Simulation summary

With MACE-MPA-0 (machine-learned potential), we obtain for Ti2V3Ni (R-3m) a ΔH_f of -0.09 eV/atom.
Calculations on Bi2GeO5 (Cmc2_1) (+2% biaxial strain in the (001) plane) with PET-MAD-S 1.6 (machine-learned potential) yield an elastic strain energy of 5.854 meV/atom and a mean biaxial stress (tension positive) of 3.053 GPa.
Calculations on Ga4AlN4Sb (R3m) with HSE06 yield a V/N of 14.2 Å³ per atom.
With BEEF-vdW, we obtain for vacancy-ordered double perovskite cesium hexachlorotitanate a V/N of 33.4 Å³ per atom. In the lab, it shows a volume of 29.64 Å³/atom (diffraction).
With PBEsol+SOC, we obtain for YMnFeSi2 (I-4m2) a net magnetization of 0.55 μB/atom.
Calculations on KCuCl2 (I-42d) (+1.5% biaxial strain in the (001) plane, other dimensions held) with GGA-PBEsol (remark: without LO-TO splitting) yield a highest optical phonon frequency at Γ of 264 1/cm.
Calculations on CaInSeS (R3m) with HSE12s yield an average DOS within approximately ±0.2 eV of the Fermi level of 0.640 states/eV per atom and a Fermi-surface average of v_F of 2.590 10⁵ m/s.
With PET-OMat-S (machine-learned potential), we obtain for Ruddlesden-Popper Sr3Fe2O6 (+1.5% shear strain between [001] and [110]) (remark: not the ground state; without LO-TO splitting) a highest optical phonon frequency at Γ of 626 1/cm.
With GAM, we obtain for InSbTe2 (C2/m) a V/N of 37.0 Å³ per atom.
Calculations on barium monoaluminate (C2) (-1.2% uniaxial strain along [001]) with GGA-PBEsol yield a cell length a of 9.043 angstrom, a unit-cell parameter b of 5.213 angstrom, a unit cell dimension c of 8.765 angstrom, a ρ_calc of 4.105 g/cc, an average nearest-neighbor distance ⟨d_NN⟩ of 1.884 angstrom and an average strain perpendicular to the loading direction of 0.556 %. In experiments on unstrained BaAl2O4 (P63), the density is 3.99 g/cm³.
With GGA-PBEsol, we obtain for CsKBrI (R3m) (+2% uniaxial strain along [0001], other dimensions held) an elastic strain energy of 0.967 meV/atom and a longitudinal stress in uniaxial tension (+) or compression (−) of 0.345 GPa.
Calculations on CuInSiGeO6 (R3) with HSE06 yield a V/N of 9.3 Å³ per atom.
Calculations on RbAg2YCl6 (R-3) with r²SCAN yield an electron band mass of 0.52 mₑ.
With GGA-PBEsol, we obtain for BaAuAs (P6_3/mmc) a ρ_calc of 8.495 g/cc, an average nearest-neighbor distance ⟨d_NN⟩ of 2.893 angstrom, a cell length a of 4.529 angstrom, a unit cell dimension c of 9.005 angstrom and a mean distance between the barium site and the 12 closest atoms of 3.451 angstrom. When it is measured, a = 4.535, c = 9.027 Å (diffraction).
Calculations on Ag2CuSbSe4 (I-42m) with r²SCAN yield a ρ_calc of 5.774 g/cc, an average nearest-neighbor distance ⟨d_NN⟩ of 2.493 angstrom, a cell length a of 5.750 angstrom, a unit cell dimension c of 12.47 angstrom and a mean distance between the selenium site and the 4 closest atoms of 2.565 angstrom.
With GGA-PBEsol, we obtain for BSiSbN4 (R3) (remark: without LO-TO splitting) a highest optical phonon frequency at Γ of 1221 1/cm.
With GGA-PBEsol, we obtain for CaZrIr2 (P4/mmm) (-4.5% biaxial strain in the (001) plane, other dimensions held) (remark: without LO-TO splitting) a highest optical phonon frequency at Γ of 286 1/cm.
With GGA-PBEsol, we obtain for PbSnSSe (R3m) (at 2 GPa) a min. optical phonon freq. at Γ (imag. as negative) of 46.20 1/cm.
With HSE06, we obtain for KBe4Sb3 (P4/mmm) a ΔH_f of 0.01 eV/atom.
Calculations on barium indate (P4/mmm) with GGA-PBEsol yield a min. optical phonon freq. at Γ (imag. as negative) of 55.60 1/cm.
With r²SCAN, we obtain for KTl2TaSe4 (I-42m) a cell length a of 7.963 angstrom, a unit cell dimension c of 8.062 angstrom, a ρ_calc of 6.138 g/cc, an average nearest-neighbor distance ⟨d_NN⟩ of 2.727 angstrom and an average distance from Tl to its 4 nearest neighbors of 3.225 angstrom.
Calculations on Sc3InAlN5 (Imm2) with r²SCAN (remark: without LO-TO splitting) yield a highest optical phonon frequency at Γ of 695 1/cm.
Calculations on Ir5Ni (P4/mmm) (-2% biaxial strain in the (110) plane) with r²SCAN (remark: without LO-TO splitting) yield a highest optical phonon frequency at Γ of 277 1/cm.
Calculations on Ba2TiSnO6 (Fm-3m) with rigid-ion Morse (force field) yield a V/N of 13.4 Å³ per atom.
Calculations on Ti5AlC2 (P-6m2) (on the lattice of Zr5AlC2) with r²SCAN yield a calculated bandgap energy of 0.00 eV.
With N12, we obtain for NaBaSeF (P4/nmm) an arithmetic mean of the Voigt and Reuss shear moduli of 19.75 GPa, a Hill-averaged Young's modulus of 50.44 GPa, a C11 of 74.50 GPa, a C12 of 15.35 GPa and a C13 of 27.31 GPa.
With r2SCAN+D3(BJ), we obtain for BiSb3STe5 (Pm) (+1.2% uniaxial strain along [001]) (remark: without LO-TO splitting) a highest optical phonon frequency at Γ of 185 1/cm.
With LDA, we obtain for SrCu2Si2 (I4/mmm) an average DOS within approximately ±0.2 eV of the Fermi level of 0.325 states/eV per atom.
With r²SCAN, we obtain for PtAu3 (P-6m2) an average DOS within approximately ±0.2 eV of the Fermi level of 0.359 states/eV per atom, a Fermi-surface average of v_F of 9.673 10⁵ m/s, a Drude plasma energy ħω_p averaged over directions of 7.404 eV, a ħω_p,ab of 7.778 eV, a Drude plasma frequency for light polarized along c of 6.593 eV and a ρ × λ (directional average) of 9.095 10⁻¹⁶ Ω m².
With r2SCAN+D3(BJ), we obtain for LuHBr (R-3m) a min. optical phonon freq. at Γ (imag. as negative) of 57.95 1/cm.
Calculations on TiAgGa2 (P4/mmm) with MACE-MPA-0 (machine-learned potential) yield a C44 of 60.33 GPa, a VRH Poisson's ratio of 0.289, an aggregate compressional wave velocity V_P of 4.774 km s⁻¹, a polycrystalline transverse sound velocity of 2.602 km s⁻¹ and a Debye temperature from elastic constants of 341.5 K.
Calculations on In3P2As (C222) with GFN1-xTB (tight binding) yield a min. optical phonon freq. at Γ (imag. as negative) of 39.06 1/cm.